compound; symmetry; case; method; remark; result; experiment
NaAlS2; P-3m1; -; WC; -; bulk modulus B 62 GPa; -
orthorhombic Nb4VZn; Amm2; -; PET-OMAD-S (machine-learned potential); -; heat of formation 0.03 eV atom⁻¹; -
monoclinic BiSb3Se6; Pm; -; r²SCAN+D3(BJ)+SOC; -; heat of formation -0.28 eV atom⁻¹; -
rhombohedral Cd2Mg3S2Te3; R3m; biaxial ε∥ = -1%, (0001) plane; r2SCAN; without LO-TO splitting; maximum zone-center phonon frequency (no LO-TO splitting) 313 cm^-1; -
InGa3P2Sb2; P3m1; -; r2SCAN; -; V/N 25.9 Å3/atom; -
tetragonal LiGaCl4; I-4; -; PBEsol; doubtful: two programs disagree under PBEsol; V/N 27.1 Å3/atom; -
rhombohedral LiYSe2; R3m; -; PET-OMat-S (machine-learned potential); without LO-TO splitting; maximum zone-center phonon frequency (no LO-TO splitting) 260 cm^-1; -
tetragonal LaAg2GeSi; I4mm; biaxial ε∥ = +2.4%, (001) plane; r2SCAN; without LO-TO splitting; maximum zone-center phonon frequency (no LO-TO splitting) 347 cm^-1; -
MgMoN2; P63/mmc; +3% biaxial strain in the (0001) plane; LDA; -; V/N 9.8 Å3/atom; unstrained MgMoN2 (P63/mmc): volume = 9.68 Å³/atom (298 K, diffraction)
CuAg2C3N3S3; Cm; +1.2% biaxial strain in the (001) plane; PBEsol; -; "energy difference ΔE with respect to the unstrained lattice 0.900 meV/atom; average in-plane stress (σxx + σyy)/2 (tensile > 0) 0.601 GPa"; -
trigonal Y3TeS2; P-3m1; -; HSE06; -; N(E) within ~0.2 eV of EF 0.454 states/eV per atom; -
trigonal Ba2BO3Cl; P-3m1; -; MACE-MPA-0 (machine-learned potential); -; "VRH shear modulus G 20.20 GPa; Hill-averaged Young's modulus 52.48 GPa; elastic tensor component C11 94.23 GPa; elastic tensor component C12 42.04 GPa; elastic tensor component C13 21.86 GPa; elastic tensor component C33 54.29 GPa"; -